Computed values

Pd4Ag2AlZn intermetallic (P4/mmm) was studied in hybrid DFT (HSE06), where its density of states within about 0.2 eV of the Fermi energy equals 0.210 states/eV per atom, its arithmetic mean of the Voigt and Reuss shear moduli equals 55.69 GPa, its E_Hill equals 146.6 GPa, its elastic stiffness c11 equals 193.4 GPa, its elastic stiffness c12 equals 98.96 GPa and its elastic stiffness c13 equals 109.8 GPa.
C6H8Ga2O4 (P-1) was studied in rVV10, where its E_form equals -0.63 eV atom⁻¹.
ordered Hf0.5Ti0.5S2 (C2/m) was studied in r2SCAN+D3(BJ), where its density equals 4.754 g/cm^3, its mean nearest-neighbor separation equals 2.452 Å, its a-axis lattice constant equals 13.05 Å, its unit-cell edge length b equals 3.520 Å, its length of lattice vector c equals 6.092 Å and its cell angle beta (conventional cell) equals 117.7 degrees.
Within BLYP, indium vanadium fluoride (In2VF6) (C2/m) (spins alternating (010) planes) is found to have a maximum local spin moment of 0.994 μ_B.
Within rSCAN, titanium iridium silicide (TiIrSi) (Pnma) (at 10 GPa) is found to have a density of states within about 0.4 eV of the Fermi energy of 0.578 states/eV per atom.
Within PET-MAD-S 1.6 (machine-learned potential), AuSn (R-3m) is found to have a mean atomic volume of 23.1 Å3/atom. In experiments on AuSn (P63/mmc), the volume is 22.35 Å³/atom (diffraction).
Within r2SCAN+rVV10, SnPSe (Pnna) (-1% biaxial strain in the (001) plane) is found to have a calculated direct gap Eg,dir of 1.693 eV.
YNbO4 (I41/amd) was studied in MACE-MPA-0 (machine-learned potential), where its compression modulus equals 123 GPa.
Within hybrid DFT (HSE06), PdCo2Sn4 intermetallic (C2/m) (+1.6% biaxial strain in the (100) plane) is found to have a calculated band gap Eg of 0.00 eV.
Within DFT (PBEsol), ZrSi2 (P6222) is found to have a mean atomic volume of 16.3 Å3/atom. Experimentally, ZrSi2 (Cmcm) has a volume of 16.79 Å³/atom (diffraction).
Pt3O4 (Pm-3n) (-1.5% uniaxial strain along [001]) was studied in DFT (PBEsol), where its mean atomic volume equals 12.3 Å3/atom.
Within RPA@r2SCAN, Ti5Zn2Al intermetallic (I4/mmm) is found to have an E_form of -0.22 eV atom⁻¹.
tantalum ruthenium germanide (Ta5RuGe2) (P-4m2) (on the lattice of V5RuGe2) was studied in DFT (r2SCAN), where its mean nearest-neighbor separation equals 2.427 Å and its mean Ta-site bond distance (CN = 14) equals 2.745 Å.
Within DFT (LDA), PuTl3 intermetallic (Pm-3m) is found to have a mean atomic volume of 24.7 Å3/atom.
tetragonal Mo5Si3 (at 4 GPa) was studied in DFT (r2SCAN), where its a-axis lattice constant equals 9.605 Å, its length of lattice vector c equals 4.868 Å, its density equals 8.342 g/cm^3, its mean nearest-neighbor separation equals 2.495 Å, its shortest Si nearest-neighbour distance equals 2.434 Å and its distance from Si to its farthest first-shell neighbor equals 2.787 Å. Measurements on Mo5Si3 (D8m, I4/mcm) at ambient pressure find a = 9.59, c = 4.87 Å. Measurements on Mo5Si3 (tetragonal, I4/mcm) at ambient pressure find a density of 8.24 g/cm³.
Within PET-MAD-S 1.6 (machine-learned potential), NaMg2Zn2Bi3 (R-3m) (remark: without LO-TO splitting) is found to have a highest optical phonon frequency at Γ of 291 1/cm.